First-principles data

In the lab, Al1 N1 (F-43m) shows a smallest direct gap of 5.93 eV (film, spectroscopic ellipsometry). DFT-r2SCAN predicts that Al1 N1 (Fm-3m) has a theoretical min. direct gap of 6.622 eV. DFT-r2SCAN gives Sc8BiSbTe6 (Fmm2) (+1% uniaxial strain along [010]) a distance from bismuth to the furthest atom in its first coordination sphere of 2.979 Å and a mean strain normal to the load axis of -0.396 %. DFT-r2SCAN gives AlGeP (P3m1) an absorption edge at α = 10 μm⁻¹ of 2.544 eV, a R(589 nm) of 31.99 %, a refractive index at a wavelength of 589 nm of 3.602, a refractive index at a wavelength of 193 nm of 1.325 and a 193 nm extinction coefficient of 2.845. DFT-r2SCAN gives Mn1 Pt15 (Pm-3m) a formation enthalpy of 0.0 eV per atom. DFT-r2SCAN predicts that F6 Hg1 Mg1 Na2 (R3) has a formation enthalpy of -2.8 eV per atom. Experiment gives CuTlTe2 (phase not stated) a formation enthalpy of -72.6 kJ/mol, or -0.188 eV/atom (298 K, EMF). SevenNet-0 (machine-learned potential) gives chalcopyrite CuTlTe2 a formation enthalpy of -0.2 eV per atom. As measured, O2 Si1 (amorphous) has an electron mass of 0.5 m_e (film, tunnelling effective mass, thermally grown thin oxide, Fowler-Nordheim tunnelling). DFT-PBEsol gives O2 Si1 (Cc) (sheared by +4.5% between the [010] and [001] axes) an effective mass of electrons of 0.55 mₑ. DFT-PBEsol gives Au2 Bi2 In1 (P63/mmc) (under 6 GPa pressure) a volume of 24 Å^3/atom. DFT-PBEsol gives Ru3Co4Sn2 (P-3m1) (on the lattice of Fe3Co4Sn2) an average nearest-neighbour interatomic distance of 2.407 Å and an average nearest-neighbor distance at the 14-coordinate Ru site of 2.738 Å. DFT-PBEsol predicts that Co2 Fe1 Ni1 (I4/mmm) (cell parameters taken from FePt2Ni) has a D(E) averaged from about 0.2 eV below to about 0.2 eV above E_F of 1.280 states/eV per atom, a mean Fermi velocity ⟨v_F⟩ of 2.665 10⁵ m/s, a spin polarization near the Fermi level of -74.17 %, a largest local magnetic moment (spin contribution) of 2.825 μB, an E_MCA (positive: easy axis, negative: easy plane) of 0.013 meV per atom and a magnetocrystalline anisotropy energy per unit volume (positive values favor an easy axis) of 0.156 MJ/m³. AM05 predicts that As1 Hf1 Sb1 Zr1 (P63mc) (remark: doubtful: it includes the strain energy of another functional's geometry) has a ΔE relative to the P-6m2 configuration of -0.663 meV per atom. DFT-PBEsol gives Cd3 Mg1 S2 Te2 (Pm) (remark: doubtful: the gap is so narrow that the bands may be inverted) a hole eff. mass (directional harmonic avg.) of 0.207 mₑ. MACE-MPA-0 (machine-learned potential) predicts that IrRh2Fe3Pt2 (Fmmm) has a Voigt–Reuss–Hill shear modulus of 112.1 GPa, an aggregate Young's modulus Y (VRH) of 289.2 GPa, a Poisson's ratio (Voigt–Reuss–Hill average) of 0.290, a longitudinal sound velocity v_l (polycrystalline) of 5.192 km s⁻¹, a polycrystalline shear wave velocity of 2.824 km s⁻¹ and a θ_D from elastic constants of 388.1 K. TM gives Al1 Cd1 Pd2 Sr1 (I-4m2) a D(E) averaged from about 0.2 eV below to about 0.2 eV above E_F of 0.446 states/eV per atom. DFT-HSE06 gives Au1 Cu1 Mn4 Pt2 (C222) a D(E) averaged from about 0.2 eV below to about 0.2 eV above E_F of 0.304 states/eV per atom, a spin polarization near the Fermi level of 1.01 % and a largest local magnetic moment (spin contribution) of 4.452 μB. DFT-r2SCAN gives Cd2 S1 Se3 Zn2 (P3m1) a θ_D from elastic constants of 227.7 K. r2SCAN+SOC predicts that Cu1 Mg5 (P4/mmm) (remark: doubtful) has a D(E) averaged from about 0.2 eV below to about 0.2 eV above E_F of 0.333 states/eV per atom. DFT-PBEsol predicts that Rb3MnO4 (I-42m) (at 0.5 GPa) has a total magnetic moment per atom of 0.2 μB/atom. DFT-r2SCAN gives RuCo3Ni4Ge4 (P3m1) a D(E) averaged from about 0.4 eV below to about 0.4 eV above E_F of 0.650 states/eV per atom, a spin polarization near the Fermi level of -22.70 % and a largest local magnetic moment (spin contribution) of 1.292 μB. DFT-r2SCAN predicts that Mg2 O4 Sn1 Zn1 (C2/m) has a volume of 12 Å^3/atom. rev-vdW-DF2 predicts that Se2 Zr1 (R-3m) has a Voigt–Reuss–Hill shear modulus of 14.89 GPa, an aggregate Young's modulus Y (VRH) of 38.52 GPa, a c11 of 103.7 GPa, a c12 of 21.87 GPa, a c13 of 9.17 GPa and a c33 of 34.66 GPa. In the lab, unstrained In6 O12 W1 (R-3) shows a volume of 12.19 Å³/atom (diffraction). PET-OMAD-S (machine-learned potential) predicts that In6 O12 W1 (R-3) (+2.4% axial strain in the [0001] direction) has a volume of 12 Å^3/atom. In the lab, unstrained Al1 Cu1 Te2 (I-42d) shows a band gap of 2.18 eV (single crystal, 80 K, absorption edge from transmission and reflection). B3LYP gives Al1 Cu1 Te2 (I-42d) (uniaxially strained by -2.25% along [001], zero transverse strain) a theoretical band-gap energy of 2.6 eV. In the lab, O3 Sr1 Ti1 (Pm-3m) shows a smallest direct gap of 3.85 eV (spectroscopic ellipsometry at room temperature). DFT-HSE06 gives O3 Sr1 Ti1 (I4/m) a theoretical min. direct gap of 4.522 eV. DFT-PBEsol gives Nb3 Ru1 (Cmcm) (+3% equibiaxial strain in (001)) a D(E) averaged from about 0.2 eV below to about 0.2 eV above E_F of 0.614 states/eV per atom, an E(ε) − E(0) of 26.02 meV per atom and a mean biaxial stress (tension positive) of 8.497 GPa. LDA+SOC predicts that TiSnS4 (I-4) has a hole eff. mass (directional harmonic avg.) of 0.755 mₑ. OFR2 gives As6 Ca4 Cu8 Ge1 Pb1 (I-42m) a theoretical band-gap energy of 0.0 eV. SevenNet-l3i5 (machine-learned potential) gives Cu1 Ga1 Mn2 (P4/mmm) a volume of 13 Å^3/atom. DFT-r2SCAN predicts that Ba3CaGe2O8 (P-3m1) has an effective mass of electrons of 0.41 mₑ. PBEsol+DMFT gives Ba3 Co2 O9 Sr1 (P-3m1) (cell parameters taken from Ba3SrIr2O9) a largest persistent d-electron local moment in the paramagnet of 1.963 μB and a highest instantaneous on-site magnetic moment of the d electrons of 2.331 μB. SevenNet-l3i5 (machine-learned potential) predicts that Ba2IrO4 (I4/mmm) has a c44 of 37.77 GPa, a Poisson's ratio (Voigt–Reuss–Hill average) of 0.315, a longitudinal sound velocity v_l (polycrystalline) of 4.653 km s⁻¹, a polycrystalline shear wave velocity of 2.419 km s⁻¹ and a θ_D from elastic constants of 320.0 K. In the lab, unstrained Cr3B4 (Immm) shows a volume of 8.20 Å³/atom (diffraction). PET-MAD-S 1.6 (machine-learned potential) predicts that Cr3B4 (Immm) (-2.4% uniaxial strain along [001]) has a volume of 8 Å^3/atom.